First-principles data

Task: estimate the r²SCAN result for tetragonal HfFeGa$_{5}$ (P4/mmm).
Answer: cell volume per atom 15.7 Å³ per atom

Task: estimate the SevenNet-0 (machine-learned potential) result for monoclinic K$_{2}$HfCl$_{2}$I$_{4}$ (C2/m) (+1.2% [001] uniaxial strain).
Answer: cell volume per atom 39.9 Å³ per atom

Q: What does GGA-PBEsol give for tetragonal Sc$_{4}$PtIr$_{3}$ (I4/mmm)?
A: The cell volume per atom is 16.5 Å³ per atom.

Q: What does HISS give for Ru2AlCu (R-3m)?
A: The cell volume per atom is 13.2 Å³ per atom.

Task: estimate the HISS result for hexagonal BaO (P6$_{3}$/mmc).
Answer: cell volume per atom 24.5 Å³ per atom

Task: estimate the B3LYP+SOC result for BaAl2O4 (P6322) (-0.75% uniaxial strain along [1-100]).
Answer: cell volume per atom 15.2 Å³ per atom
In the lab, unstrained BaAl2O4 (P6322) shows a volume of 14.88 Å³/atom (diffraction).

Q: What does HISS give for Li4CuNCl2 (Immm)?
A: The cell volume per atom is 15.5 Å³ per atom.

Q: What does optB86b-vdW give for Ba2AuSb (Fm-3m)?
A: The cell volume per atom is 34.1 Å³ per atom.

Q: What does PET-OMat-S (machine-learned potential) give for vacancy-ordered double perovskite Cs2PtCl6?
A: The cell volume per atom is 32.9 Å³ per atom.
In experiments on it, the volume is 29.41 Å³/atom (diffraction).

Task: estimate the DFT-LDA result for rhombohedral BaBi$_{2}$S$_{4}$ (R-3m).
Answer: cell volume per atom 26.3 Å³ per atom

Task: estimate the BEEF-vdW result for tetragonal RhPdZnGe (P4mm).
Answer: cell volume per atom 14.9 Å³ per atom

Task: estimate the PET-OMat-S (machine-learned potential) result for monoclinic Ba$_{4}$SeS$_{3}$I$_{4}$ (C2).
Answer: cell volume per atom 39.3 Å³ per atom

Q: What does HSE give for RbPbSbBr6 (P312)?
A: The cell volume per atom is 42.1 Å³ per atom.

Q: What does DFT-LDA give for rhombohedral ordered Ga$_{0.5}$Al$_{0.5}$N (R-3m) (+2.25% [0001] uniaxial strain)?
A: The cell volume per atom is 8.9 Å³ per atom.

Task: estimate the HSE result for rhombohedral Cd$_{2}$Al$_{3}$InO$_{8}$ (R-3m).
Answer: cell volume per atom 11.2 Å³ per atom

Q: What does r²SCAN give for cubic Hf$_{3}$SnO$_{8}$ (P-43m)?
A: The cell volume per atom is 10.9 Å³ per atom.

Task: estimate the SevenNet-l3i5 (machine-learned potential) result for orthorhombic ordered CaSe$_{0.25}$Te$_{0.75}$ (Cmmm) (-3% [010] uniaxial strain).
Answer: cell volume per atom 30.6 Å³ per atom

Task: estimate the HSE result for rhombohedral ordered Ga$_{0.5}$Al$_{0.5}$O (R-3m) (+2.4% [1-100] uniaxial strain).
Answer: cell volume per atom 10.5 Å³ per atom

Task: estimate the PET-MAD-S 1.6 (machine-learned potential) result for rhombohedral In$_{3}$Ga$_{2}$AsP$_{4}$ (R3m).
Answer: cell volume per atom 24.0 Å³ per atom

Task: estimate the optB86b-vdW result for trigonal Sr$_{3}$SSe$_{2}$ (P-3m1) (-0.5% [1-100] uniaxial strain).
Answer: cell volume per atom 29.2 Å³ per atom

Q: What does MACE-MPA-0 (machine-learned potential) give for rhombohedral K$_{2}$TlAsCl$_{6}$ (R3) ((11-20) biaxial strain, ε = -0.8%)?
A: The cell volume per atom is 32.9 Å³ per atom.

Q: What does HSE give for cubic MnPt$_{7}$ (Fm-3m) (remark: not the ground state)?
A: The cell volume per atom is 15.1 Å³ per atom.

Task: estimate the r²SCAN+D3(BJ)-ATM+SOC result for tetragonal AgHg$_{2}$GaTe$_{4}$ (I-42m) ((001) biaxial strain, ε = +2.4%).
Answer: cell volume per atom 32.8 Å³ per atom

Task: estimate the PET-MAD-S 1.6 (machine-learned potential) result for hexagonal IrZn$_{2}$ (P-62m).
Answer: cell volume per atom 14.4 Å³ per atom